Simulation summary

With r2SCAN+SOC, we obtain for MgHfAu4Zn2 (P4/mmm) a cell volume per atom of 17 A^3/atom.

With HSE06, we obtain for AgGaO₂ (silver gallium oxide) (I4̄2d, #122) a cell volume per atom of 14 A^3/atom. In the lab, AgGaO2 (Pna21) shows a volume of 13.59 Å³/atom (293 K, diffraction).

With LDA, we obtain for Ag2ZrCl6 (R-3) (+2% biaxial strain in the (0001) plane) a cell volume per atom of 23 A^3/atom.

Calculations on RbGaH₄ (rubidium gallium hydride) (F4̄3m, #216) with r²SCAN yield a cell volume per atom of 18 A^3/atom.

Calculations on YVS4 (P-1) (at 3 GPa) with HSE06+D3 yield a cell volume per atom of 22 A^3/atom.

Calculations on Al4GaP4As (Imm2) with r²SCAN yield a cell volume per atom of 21 A^3/atom.

With r2SCAN+D3(BJ), we obtain for H (P6₃/mmc, #194) (remark: doubtful: two programs disagree under rVV10) a cell volume per atom of 14 A^3/atom.

Calculations on CdMg3S2Te2 (Pm) with LDA yield a cell volume per atom of 27 A^3/atom.